{"formula": "B2NP", "sg": "No. 115", "xc": "PET-OMAD-S (machine-learned potential)", "bulk modulus B0 [GPa]": 224}
{"formula": "ScNbO4", "sg": "I41/a", "case": "(001) surface, 5.3 Å film", "xc": "PBEsol", "IP [eV]": 7.16}
{"formula": "ordered Zr0.5Ti0.5N", "sg": "No. 166", "xc": "revTPSS", "electronic density of states near the Fermi level (within about 0.4 eV) [states/eV per atom]": 0.370}
{"formula": "Ni3IrSi4", "sg": "Pm", "case": "neutral Si-on-Ni antisite (site 1 of 3), 32-atom cell", "xc": "r2SCAN", "electronic density of states near the Fermi level (within about 0.4 eV) [states/eV per atom]": 0.284}
{"formula": "Pt3SSe5", "sg": "R3", "case": "sheet, 2 layers", "xc": "r²SCAN+rVV10", "remark": "doubtful", "electron affinity χ [eV]": 4.89}
{"formula": "wurtzite gallium arsenide", "sg": "No. 186", "case": "(11-20) slab, 8.0 Å film", "measured": "bulk GaAs (sphalerite, F-43m): band gap = 1.43 eV (at Γ)", "xc": "HSE06", "calculated Eg [eV]": 2.06}
{"formula": "ordered GaSe0.25S0.75", "case": "freestanding sheet", "xc": "PBE", "remark": "doubtful", "IP [eV]": 6.06}
{"formula": "tetragonal WSi2", "sg": "I4/mmm", "case": "(001) surface, 7.9 Å film", "measured": "WSi2 (I4/mmm): work function = 4.62 eV", "xc": "LDA", "vacuum work function [eV]": 4.64}
{"formula": "KNbO3", "sg": "Pm-3m", "measured": "KNbO3 (P4mm): volume = 12.98 Å³/atom (diffraction)", "xc": "PBEsol", "atomic volume [Å³ per atom]": 12.7}
{"formula": "GaN3Sc2", "sg": "No. 164", "case": "(10-10) slab, 10.9 Å film", "xc": "PW91", "electron affinity χ [eV]": 3.04}
{"formula": "AsIn3Sb2", "sg": "No. 8", "case": "Si_Sb defect, under +2.25% of biaxial strain in the (001) plane, 1 in 10", "xc": "PBEsol", "calculated E_LUMO − E_HOMO [eV]": 0.000}
{"formula": "SrAgAs", "sg": "P63/mmc", "case": "neutral As-on-Ag antisite, 24-atom cell", "xc": "r2SCAN", "average outward relaxation of the first-neighbor shell around the defect [Å]": 0.115, "maximum host-atom displacement [Å]": 0.115}
{"formula": "AlGaIn2O6", "sg": "No. 187", "case": "Hg_In defect, 1 in 6", "xc": "MACE-MPA-0 (machine-learned potential)", "substitution energy E_sub [eV]": 4.19}
{"formula": "TiCrTe4", "sg": "C2/m", "case": "sheet, 1 layer", "xc": "rev-vdW-DF2", "enthalpy of formation [eV per atom]": -0.32}
{"formula": "Mo4SSe3Te4", "sg": "No. 156", "case": "Mo_Se× defect (site 3 of 3), 48-atom cell", "xc": "r2SCAN", "net magnetic moment of the simulation cell (spin only) [Bohr magnetons]": 2, "maximum local spin moment [Bohr magnetons]": 1.437}
{"formula": "aluminum chloride", "sg": "No. 12", "case": "freestanding sheet, 1 layer", "xc": "vdW-DF-cx", "remark": "doubtful", "effective mass of electrons [m_e]": 1.50}
{"formula": "AlInN3Sc", "sg": "No. 156", "xc": "PBE", "enthalpy of formation [eV per atom]": -0.83}
{"formula": "cadmium oxide", "sg": "No. 225", "case": "(001) slab, 14.1 Å film", "measured": "CdO (Fm-3m): mean surface energy = 0.5 J/m² (rough surface enthalpy from heat of dissolution of powder, heat of solution calorimetry)", "xc": "WC", "remark": "doubtful: it includes the strain energy of another functional's geometry", "E_surf [J/m^2]": 0.69}
{"formula": "ordered Sn0.25Ge0.75", "sg": "No. 156", "case": "Sb_Sn defect, 11.1% Sb", "xc": "r2SCAN", "a-axis lattice constant [Å]": 4.168, "cell length c [Å]": 6.889, "mean distance between the dopant and its 4 nearest neighbours [Å]": 2.653, "volume change per atom [%]": 0.367}
{"formula": "Hg3Mg3S5Se", "sg": "No. 8", "xc": "PBE", "alloy formation enthalpy from the R3m parent compounds MgHgS2 and MgHgSe2 [meV/atom]": 7.641, "hole conductivity effective mass (directional harmonic mean) [m_e]": 0.266}
{"formula": "AgLiSe", "sg": "No. 4", "case": "Ag_Li× defect (4-fold site), 24-atom cell, from the pure elements", "xc": "PET-MAD-S 1.6 (machine-learned potential)", "defect formation enthalpy ΔHf [eV]": 1.90}
{"formula": "B3P2Sb", "sg": "P3m1", "case": "(11-20) surface, 5.1 Å film", "xc": "LDA", "vacuum work function [eV]": 5.43}
{"formula": "tetragonal calcium titanate", "sg": "No. 140", "measured": "volume = 11.76 Å³/atom (298 K, diffraction)", "xc": "PBEsol", "atomic volume [Å³ per atom]": 11.1}
{"formula": "ordered AlSe0.5S0.5", "sg": "No. 160", "xc": "PBE+D3(BJ)", "a-axis lattice constant [Å]": 3.636, "cell length c [Å]": 23.98}
{"formula": "CoSi2", "sg": "R-3m", "case": "Pd substituting for Co, under -1% of biaxial strain in the (111) plane, 1 in 8", "xc": "SCAN", "remark": "doubtful: it includes the strain energy of another functional's geometry", "substitution energy E_sub [eV]": 0.47}
{"formula": "silver subfluoride (Ag2F)", "sg": "No. 164", "case": "(10-10) slab, 7.6 Å film", "xc": "PBE", "vacuum work function [eV]": 4.70}
{"formula": "Cd2O8YZn5", "sg": "No. 1", "case": "far pair", "xc": "PBE", "a-axis lattice constant [Å]": 6.503, "cell parameter along the b axis [Å]": 6.862, "cell length c [Å]": 10.69, "closest separation of the Y atom pair [Å]": 5.761}
{"formula": "aluminum phosphate", "sg": "No. 82", "case": "(100) slab, 5.1 Å film", "xc": "HSE06@PBE", "electron affinity χ [eV]": 2.53}
{"formula": "C5Hf2Ti6", "sg": "No. 166", "xc": "WC", "remark": "doubtful: it includes the strain energy of another functional's geometry", "alloy formation enthalpy from the R-3m parent compounds Hf8C5 and Ti8C5 [meV/atom]": 16.00}
{"formula": "Al3Ru2", "sg": "No. 139", "case": "(001) slab, 14.3 Å film", "xc": "LDA", "remark": "doubtful", "electronic density of states near the Fermi level (within about 0.2 eV) [states/eV per atom]": 0.198}
{"formula": "GeN4Si2", "sg": "No. 9", "case": "C_N defect (site 2 of 4), 1 in 16", "xc": "PBE", "net magnetic moment of the simulation cell (spin only) [Bohr magnetons]": 0.998, "maximum local spin moment [Bohr magnetons]": 0.342}
{"formula": "MoNW", "sg": "No. 109", "case": "(110) slab, 4.5 Å film", "xc": "PBEsol", "E_surf [J/m^2]": 3.08}